{"formula": "RhCuAl2", "sg": "P4/mmm", "xc": "DFT (PBE)", "Debye temperature from elastic constants [K]": 433.8}
{"formula": "SrPbO3", "sg": "Pm-3m", "xc": "SevenNet-0 (machine-learned potential)", "Debye temperature from elastic constants [K]": 378.0}
{"formula": "SiSn", "sg": "Pmma", "xc": "DFT (PBE)", "Debye temperature from elastic constants [K]": 300.2}
{"formula": "SnWO5", "sg": "Cm", "xc": "DFT (PBEsol)", "Debye temperature from elastic constants [K]": 422.5}
{"formula": "FeRu", "sg": "Pm-3m", "xc": "PW91", "Debye temperature from elastic constants [K]": 429.2}
{"formula": "TiTaC2", "sg": "P4/mmm", "xc": "DFT (PBEsol)", "Debye temperature from elastic constants [K]": 720.0}
{"formula": "Hf2AgCd", "sg": "P4mm", "xc": "DFT (PBE)", "Debye temperature from elastic constants [K]": 238.2}
{"formula": "InB2N3", "sg": "Cmc2_1", "xc": "DFT (PBEsol)", "Debye temperature from elastic constants [K]": 827.0}
{"formula": "ZrNbCN", "sg": "P4/mmm", "xc": "DFT (PBEsol)", "Debye temperature from elastic constants [K]": 723.7}
{"formula": "ordered InSb0.4As0.6", "sg": "C2", "xc": "PET-OMat-S+D3(BJ) (machine-learned potential)", "Debye temperature from elastic constants [K]": 211.0}
{"formula": "AlB2-type ScB2", "xc": "DFT (r2SCAN)", "Debye temperature from elastic constants [K]": 1124, "experiment": "Debye temperature = 1020 K (AlB2 type)"}
{"formula": "gamma-TiAl", "xc": "WC", "Debye temperature from elastic constants [K]": 557.6}
{"formula": "L12 VPt3", "xc": "DFT (LDA)", "Debye temperature from elastic constants [K]": 364.7}
{"formula": "ordered Sn0.25Ge0.125Si0.625", "sg": "Cm", "xc": "DFT (PBE)", "remark": "doubtful", "Debye temperature from elastic constants [K]": 366.7}
{"formula": "ordered Sn0.125Si0.875", "sg": "P-4m2", "xc": "DFT (r2SCAN)", "Debye temperature from elastic constants [K]": 528.1}
{"formula": "MgAl3", "sg": "Cmmm", "xc": "WC", "Debye temperature from elastic constants [K]": 479.4}
{"formula": "CaPbSe2", "sg": "R-3m", "xc": "DFT (PBEsol)", "Debye temperature from elastic constants [K]": 242.6}
{"formula": "TaNbCN", "sg": "P4/mmm", "xc": "DFT (PBE)", "Debye temperature from elastic constants [K]": 598.4}
{"formula": "Ru3Pd2Ge2Si3", "sg": "Cmmm", "xc": "DFT (PBEsol)", "Debye temperature from elastic constants [K]": 366.1}
{"formula": "Ti", "sg": "Fm-3m", "xc": "MEAM (force field)", "Debye temperature from elastic constants [K]": 390.4, "experiment": "Ti (P63/mmc): Debye temperature = 420 K (compiled low-temperature limit)"}
{"formula": "Ga3NPAs", "sg": "Cm", "xc": "MACE-MPA-0 (machine-learned potential)", "Debye temperature from elastic constants [K]": 333.8}
{"formula": "hexagonal CdSe", "xc": "DFT (PBEsol)", "Debye temperature from elastic constants [K]": 175.1, "experiment": "Debye temperature = 181 K"}
{"formula": "rutile NiF2", "sg": "P42/mnm", "xc": "DFT (PBEsol)", "remark": "doubtful", "Debye temperature from elastic constants [K]": 357.0, "experiment": "Debye temperature = 461.9 K (rutile, 300 K, from elastic constants, from Hill average sound velocities at room temperature, ultrasonic pulse)"}
{"formula": "LaScAl2O6", "sg": "P-3m1", "xc": "DFT (PBEsol)", "Debye temperature from elastic constants [K]": 562.6}
{"formula": "RbV2O5", "sg": "Pmmn", "xc": "DFT (PBEsol)", "Debye temperature from elastic constants [K]": 358.7}
{"formula": "rock-salt HfN", "xc": "DFT (PBE)", "remark": "doubtful", "Debye temperature from elastic constants [K]": 491.1, "experiment": "Debye temperature = 291 K (NaCl type, 298 K, diffraction, X-ray Debye-Waller factors)"}
{"formula": "Ga2InBAs4", "sg": "Pm", "xc": "PET-OMAD-S (machine-learned potential)", "Debye temperature from elastic constants [K]": 317.5}
{"formula": "YScN2", "sg": "P4/mmm", "xc": "rSCAN", "Debye temperature from elastic constants [K]": 742.0}
{"formula": "CuAu-ordered GaAlAs2", "sg": "P-4m2", "xc": "PET-MAD-S 1.6 (machine-learned potential)", "Debye temperature from elastic constants [K]": 347.9}
{"formula": "rock-salt ZrC", "xc": "DFT (PBE)", "Debye temperature from elastic constants [K]": 697.0, "experiment": "Debye temperature = 700 K (from elastic constants, per gram-atom of alloy)"}
{"formula": "Li2Ag", "sg": "P6/mmm", "xc": "DFT (PBEsol)", "Debye temperature from elastic constants [K]": 248.7}
{"formula": "body-centered tetragonal Sn", "sg": "I4/mmm", "xc": "DFT (PBE)", "Debye temperature from elastic constants [K]": 112.4, "experiment": "Sn (I41/amd): Debye temperature = 200 K (calorimetric, limit T to 0 K)"}